## K in Im-3m, cubic
HISS results
theoretical band gap: 0.00 eV
experiment: band gap = 0 eV (bcc, a metal, no gap)

## SnTe in Pnma, orthorhombic
HISS+SOC results
theoretical band gap: 0.49 eV
experiment: SnTe (phase not stated): band gap = 0.3 eV (4.2 K, direct, band order inverted at L)

## VMoCr2N4 in P3m1, trigonal, +2.4% biaxial strain parallel to (0001)
HSE06 results
theoretical band gap: 0.00 eV

## cubic diamond (C), uniaxially strained by -1.2% along [111]
HSE06 results
theoretical band gap: 5.39 eV
experiment: unstrained C (diamond, Fd-3m): band gap = 5.4 eV (300 K)

## Ga4InP4Sb in R3m, rhombohedral, lattice parameters set to InGa4As4Sb values
r2SCAN+rVV10 results
theoretical band gap: 0.00 eV

## Al2CuZnNi4 in Cmmm, orthorhombic
HSE06 results
theoretical band gap: 0.00 eV

## α-LaS2 in P2_1/c, monoclinic
EV93 results
theoretical band gap: 1.07 eV

## MoTaAs2 in Imm2, orthorhombic, (100) in-plane biaxial strain of +2%, no out-of-plane cell relaxation
HSE06 results
theoretical band gap: 0.00 eV

## KCoO2 in P4/nmm, +2% biaxial strain in the (001) plane
B3LYP results
remark: not the ground state
theoretical band gap: 2.87 eV

## AuK3O2 in Ibam, orthorhombic, lattice parameters set to K3AgO2 values
HSE06 results
theoretical band gap: 3.35 eV

## ordered Hf0.2Zr0.8 in Immm, orthorhombic, (010) in-plane biaxial strain of +2%, no out-of-plane cell relaxation
r2SCAN+SOC results
theoretical band gap: 0.00 eV

## InSc2YN in P4/mmm, tetragonal
HISS results
theoretical band gap: 0.00 eV

## ordered Ge0.5Si0.5C in P-6m2, hexagonal, 4.5 GPa
rev-vdW-DF2 results
theoretical band gap: 1.08 eV

## MnN in P-62m, hexagonal
r2SCAN results
theoretical band gap: 0.00 eV

## Mg3CaH4N4 in P2, monoclinic
RS-DDH results
theoretical band gap: 4.33 eV

## LiScSn2O6 in R3, -2.4% uniaxial strain along [0001]
HSE06 results
theoretical band gap: 4.55 eV

## ordered MgS0.5Te0.5 in P3m1, trigonal
r2SCAN results
theoretical band gap: 2.12 eV

## CdAg2GeS4 in I-42m, tetragonal
PBEsol+D3(BJ) results
theoretical band gap: 0.56 eV
experiment: CdAg2GeS4 (Pna21): optical gap = 2.32 eV (at an unstated temperature, by diffuse reflectance spectroscopy)

## Ga4Al2InP4Sb3 in Cm, monoclinic
vdW-DF-C09 results
theoretical band gap: 0.22 eV

## RbCsH4N2 in Pm, monoclinic
HSE06 results
theoretical band gap: 3.29 eV

## LaTeF in P4/nmm, tetragonal
r2SCAN0 results
theoretical band gap: 2.29 eV

## Cu3AsSe4 in I-42m, tetragonal, uniaxially strained by +0.8% along [001]
r2SCAN results
theoretical band gap: 0.00 eV
experiment: unstrained Cu3AsSe4 (I-42m): band gap = 0.88 eV (298 K)

## Cu2ThK2S4 in C2/m, monoclinic, +1.5% biaxial strain parallel to (100)
PBEsol results
theoretical band gap: 1.08 eV
experiment: unstrained Cu2ThK2S4 (C2/m): band gap = 2.17 eV (optical measurement)

## Ga3Zn3PdAg2Sr3 in Cm, monoclinic
vdW-DF2 results
theoretical band gap: 0.00 eV

## WGeSi in P4/mmm
HISS+SOC results
theoretical band gap: 0.00 eV

## Zn3Rh2Ba in P6/mmm, hexagonal
PBEsol+DMFT results
theoretical band gap: 0.00 eV

## Ge3Si in Pmma
r2SCAN+SOC results
theoretical band gap: 0.49 eV

## Ga6PN3Sb2 in Cm, monoclinic
HSE06 results
theoretical band gap: 0.00 eV

## CuMoTi in P4/nmm, tetragonal, -0.75% biaxial strain parallel to (100)
HSE06 results
theoretical band gap: 0.00 eV

## Ga6CuLa in P4/mmm, tetragonal, lattice parameters set to LaAgGa6 values
r2SCAN+SOC results
theoretical band gap: 0.00 eV

## Sn2PtAuPd in P3m1, trigonal
r2SCAN results
theoretical band gap: 0.00 eV

## In2Al5As7 in R3m
r2SCAN results
theoretical band gap: 1.44 eV